First-principles data

Q: What does PET-OMAD-S (machine-learned potential) give for AlCu (space group P4/mmm, tetragonal) ((110)-plane biaxial strain: +2%) (remark: doubtful: it relaxed to a cell whose proportions differ from the given one's by over 8%; without LO-TO splitting)?
A: The ω_max(Γ) is 244 cm^-1.

Q: What does PBE give for BaBe3O4 (space group P-62c) (on the lattice of SrBe3O4) (remark: without LO-TO splitting)?
A: The ω_max(Γ) is 976 cm^-1.

Q: What does PBE give for NiRu (space group P4/mmm, tetragonal) (remark: without LO-TO splitting)?
A: The ω_max(Γ) is 226 cm^-1.

Q: What does MACE-MPA-0 (machine-learned potential) give for Pb4MgSnTe6 (space group P-3m1) (remark: without LO-TO splitting)?
A: The ω_max(Γ) is 198 cm^-1.

Task: estimate the PBEsol result for ordered Hf0.5Ti0.5O2 (space group P-4m2, tetragonal) (remark: without LO-TO splitting).
Answer: ω_max(Γ) 701 cm^-1

Q: What does rigid-ion Morse (force field) give for Cu2O (space group Pn-3m) (+2.4% biaxial strain in the (110) plane) (remark: without LO-TO splitting)?
A: The ω_max(Γ) is 693 cm^-1.
As measured, unstrained Cu2O (cuprite, Pn-3m) has a highest zone-centre phonon of 605 cm⁻¹ (single crystal, infrared reflectance with Kramers-Kronig transformation).

Q: What does PET-MAD-S 1.6 (machine-learned potential) give for ordered Sn0.5Si0.5O2 (space group I-4, tetragonal) (remark: without LO-TO splitting)?
A: The ω_max(Γ) is 983 cm^-1.

Task: estimate the SevenNet-0 (machine-learned potential) result for ordered W0.625Mo0.375 (space group P2, monoclinic) (remark: without LO-TO splitting).
Answer: ω_max(Γ) 162 cm^-1

Task: estimate the PET-MAD-S 1.6 (machine-learned potential) result for SnGe2N4 (space group R3m) (remark: without LO-TO splitting).
Answer: ω_max(Γ) 878 cm^-1

Q: What does CHGNet 0.3.0 (machine-learned potential) give for PtNiAl2 (space group P4/mmm, tetragonal) (remark: without LO-TO splitting)?
A: The ω_max(Γ) is 329 cm^-1.

Q: What does WC give for a sheet of Ga2SeS (remark: without LO-TO splitting)?
A: The ω_max(Γ) is 347 cm^-1.

Q: What does PET-OMat-S (machine-learned potential) give for NaGdO2 (space group I41/amd, tetragonal) ((001)-plane biaxial strain: +3%) (remark: without LO-TO splitting)?
A: The ω_max(Γ) is 406 cm^-1.

Task: estimate the MACE-MPA-0+D3(BJ) (machine-learned potential) result for Li3NO4 (space group Pnma, orthorhombic) (remark: without LO-TO splitting).
Answer: ω_max(Γ) 910 cm^-1

Q: What does PBEsol give for ordered In0.5Ga0.5N (space group P-4m2, tetragonal) (+1% biaxial strain in (001), no Poisson relaxation) (remark: without LO-TO splitting)?
A: The ω_max(Γ) is 594 cm^-1.

Task: estimate the LDA result for a sheet of Sb2S3 (remark: without LO-TO splitting).
Answer: ω_max(Γ) 298 cm^-1

Task: estimate the optB88-vdW result for rock-salt GaN (space group Fm-3m) (remark: without LO-TO splitting).
Answer: ω_max(Γ) 218 cm^-1
In the lab, GaN (F-43m) shows a highest zone-centre phonon of 552 cm⁻¹.